With DFT-PBEsol, we obtain for a (10-10) thin film of N3 Nb2 Ta1 (film thickness ca. 7 Å, Miller–Bravais indices {11-20} in the hexagonal parent, As substitution at the outermost N positions) a density of states within about 0.2 eV of the Fermi energy of 0.534 states/eV per atom.
With DFT-PBEsol, we obtain for the (100) surface of Ag2GeO3 (Pmmn) (4.6 Å film) a density of states within about 0.2 eV of the Fermi energy of 0.459 states/eV per atom.
Calculations on germanium on the gallium site in Au1 Ga1 Li2 (F-43m, No. 216) (1 of 8 replaced) with vdW-DF-cx yield a density of states within about 0.4 eV of the Fermi energy of 0.298 states/eV per atom.
Calculations on Na2GeO3 (Cm) with DFT-PBE yield a theoretical largest eigenvalue gap in the neighborhood of the Fermi level of 3.124 eV and a theoretical gap between the highest occupied and lowest unoccupied levels of 3.124 eV.
Calculations on wurtzite GaN(10-10) surface (8.3 Å thin film) with DFT-r2SCAN (remark: doubtful: it includes the strain energy of another functional's geometry) yield a surface energy σ of 1.8 J m⁻².
With revPBE, we obtain for Pb1 Se1 Sn1 Te1(11-20) surface (R3m, No. 160) (8.7 Å thin film) an E$_{vac}$ − E$_{CBM}$ of 3.6 eV.
Calculations on Co1 Ge1 Pt1 Si1(100) surface (Pmn2$_1$, No. 31) (3.5 Å thin film) with DFT-PBEsol yield a density of states within about 0.2 eV of the Fermi energy of 0.632 states/eV per atom.
Calculations on a neutral fluorine interstitial defect in Cu1 La4 Li1 O8 (Cmmm, No. 65) (supercell of 28 atoms) with DFT-r2SCAN yield a total magnetization of the cell of 1 Bohr magnetons and a largest local magnetic moment (spin contribution) of 0.164 Bohr magnetons.
Calculations on a neutral missing sodium atom (site 2 of 6) in Na6 O8 Sn1 W1 (P2, No. 3) (supercell of 32 atoms) with DFT-PBEsol yield a total magnetization of the cell of 1 Bohr magnetons and a largest local magnetic moment (spin contribution) of 0.243 Bohr magnetons.
Calculations on As1 Cu1 Ga1 Pt1 (P3m1, No. 156) with MACE-MPA-0 (machine-learned potential) (remark: without LO-TO splitting) yield a top zone-centre optical mode of 210 cm^-1.
Calculations on In2 O3(100) surface (Pbcn, No. 60) (4.0 Å thin film) with DFT-PBEsol yield an ionisation energy of 6.1 eV. In experiments on In2 O3 (Ia-3), the ionisation energy is 8.15 eV.
With DFT-HSE06, we obtain for In1 Te5 Tl1 (I-4, No. 82) (remark: doubtful: it includes the strain energy of another functional's geometry) a mixing enthalpy with respect to I4/m In$_2$Te$_5$ and I4/m Tl$_2$Te$_5$ of 0.572 meV atom⁻¹.
With rev-vdW-DF2, we obtain for a neutral molybdenum-on-sulfur antisite defect (next to 3 Mo) in ordered Mo$_{0.5}$W$_{0.5}$S$_2$ (P-6m2, No. 187) (24-atom simulation cell, -1% equibiaxial strain parallel to (0001)) an average nearest-neighbor outward relaxation at the defect site of -0.035 Å and a maximum host-atom displacement of 0.061 Å.
With DFT (LDA), we obtain for Cu3 Pt1 (P2/m, No. 10) a smallest interatomic separation of 2.446 Å.
With DFT-PBE, we obtain for rock salt InP(110) surface (Fm-3m, No. 225) (3.9 Å thin film) a work function Φ of 4.7 eV. Experiment gives InP (F-43m) a work function of 4.65 eV ((110) face).
Calculations on Hg3 Se2 Te4 Zn3 (Cm, No. 8) with PBE0 yield a theoretical VBM–CBM gap of 1.4 eV.